[HSE06+D3(BJ)] Mg2SSe (P3m1, trigonal): calculated smallest direct gap = 3.843 eV
[PBE] Ba2HfZrO6 (Fm-3m, cubic), uniaxial strain ∥ [110]: -1.5%: energy relative to the unstrained cell = 2.631 meV/atom, uniaxial stress, positive in tension = -3.587 GPa
[GLLB-SC] GeSiP2 (P3m1, trigonal), at p = 0.5 GPa: hole mass (harmonic mean over directions) = 0.471 m_e
[LDA] vacancy-ordered double perovskite cesium hexachloroplatinate(IV), [111] axis strained by +1%, remaining dimensions unchanged: calculated smallest direct gap = 1.880 eV; vs measured: unstrained Cs2PtCl6 (Fm-3m): optical gap 2.16 eV (powder)
[LDA] CoNiB2 (P4/mmm, tetragonal): net moment = 0.12 μB/atom
[HSE06@PBE] SnSO4, sheet: calculated band gap = 5.52 eV
[rev-vdW-DF2] Cd2Si2P3I3 (Cm), at 1 GPa: lattice constant a = 20.90 Å, lattice constant b = 3.714 Å, lattice constant c = 6.486 Å, density = 5.198 g/cm³, mean distance to the nearest neighbour = 2.588 Å, shortest distance from Si to its first shell of neighbours = 2.349 Å
[PBEsol+D3(BJ)] SnSSe, atomically thin sheet, uniaxially strained in-plane by +0.75%, normal to a shortest lattice vector: calculated smallest direct gap = 1.306 eV
[Stillinger-Weber (force field)] Cd7S2Se5 (R3m, rhombohedral): volume = 26.8 Å³/atom
[PET-MAD-S 1.6 (machine-learned potential)] Pb7SnS4Se4 (Cmmm, orthorhombic): volume = 27.9 Å³/atom
[GFN1-xTB (tight binding)] GeSi2N4 (Cc, monoclinic), biaxial ε∥ = -2%, (001) plane: calculated band gap = 3.78 eV
[LDA] Cs2BrI (P4/mmm, tetragonal): lowest optical phonon at the zone centre (negative if imaginary) = 50.27 cm⁻¹
[PW91] Ge2BiSb3Te8, atomically thin sheet: calculated band gap = 0.30 eV
[r2SCAN] HfTiSe4 (Cmmm): volume = 24.3 Å³/atom
[PBEsol] alpha-quartz GeO2 (P3221), -0.75% uniaxial strain along [1-100]: mean transverse strain = 0.164 %
[optB88-vdW] Cu2CdSnO4 (I4mm, tetragonal), at p = 10 GPa: density of states within about 0.2 eV of the Fermi level = 0.381 states/eV per atom
[r2SCAN] Zr2CN (R-3m, rhombohedral), biaxial ε∥ = +2%, (0001) plane: volume = 12.9 Å³/atom
[vdW-DF-C09] RuIrCo (P3m1, trigonal), biaxial ε∥ = -2.25%, (0001) plane: net moment = 0.00 μB/atom
[r2SCAN] WTiV2O8 (Pm, monoclinic): density of states within about 0.4 eV of the Fermi level = 0.296 states/eV per atom, spin polarisation near the Fermi level = 79.96 %, largest spin moment on one atom = 1.639 μB
[MS2] Ba2VNbO6 (P4/mmm), +0.75% uniaxial strain along [001]: net moment = 0.18 μB/atom
[AM05] Mg2SnCdSe4 (P4/mmm, tetragonal): density of states within about 0.2 eV of the Fermi level = 0.107 states/eV per atom
[PBEsol] YAs (Fm-3m), on the lattice of YSb: density of states within about 0.2 eV of the Fermi level = 0.101 states/eV per atom
[r2SCAN] rocksalt indium(II) telluride: density of states within about 0.2 eV of the Fermi level = 0.466 states/eV per atom, mean Fermi velocity = 9.704 10⁵ m/s
[HSE06] thallium metaniobate (TlNbO3) (Pbcm, orthorhombic): calculated smallest direct gap = 4.186 eV